PET-OMat-S (machine-learned potential) run on Ni4Al3Sn in Im-3m finished: volume per atom = 13.0 Å^3/atom
PET-MAD-S 1.6 (machine-learned potential) run on magnesite (MgCO3) in R-3c, +2% biaxial strain in the (0001) plane finished: volume per atom = 9.5 Å^3/atom [experiment: unstrained MgCO3 (R-3c): volume 9.32 Å³/atom (diffraction)]
PET-OMat-S (machine-learned potential) run on NiCuAl2 in P2/m finished: volume per atom = 13.0 Å^3/atom
LDA run on ordered Sn0.25Ge0.75Se in Pm finished: volume per atom = 22.8 Å^3/atom
MS2 run on GaB2P3 in I-4m2 finished: volume per atom = 14.3 Å^3/atom
SevenNet-0 (machine-learned potential) run on TiTaAl2 in Pmmm, pressure: 1.5 GPa finished: volume per atom = 16.3 Å^3/atom
WC run on aluminum orthoniobate in P2/c finished: volume per atom = 10.1 Å^3/atom
GGA-PBE run on ordered W0.5Mo0.5GeSi in P4mm, under uniaxial strain of +1% in the [110] direction finished: volume per atom = 14.6 Å^3/atom
GGA-PBE run on antiferrodistortive strontium titanium trioxide finished: volume per atom = 12.2 Å^3/atom [experiment: volume 11.84 Å³/atom (diffraction)]
GGA-PBEsol run on SrTi2HfO6 in P4/mmm finished: volume per atom = 11.3 Å^3/atom
LDA run on ordered SnGeSe1.5Te1.5 in Cm finished: volume per atom = 25.2 Å^3/atom
LDA run on molybdenum diphosphide in C2/m, under uniaxial strain of +2% in the [010] direction finished: volume per atom = 14.4 Å^3/atom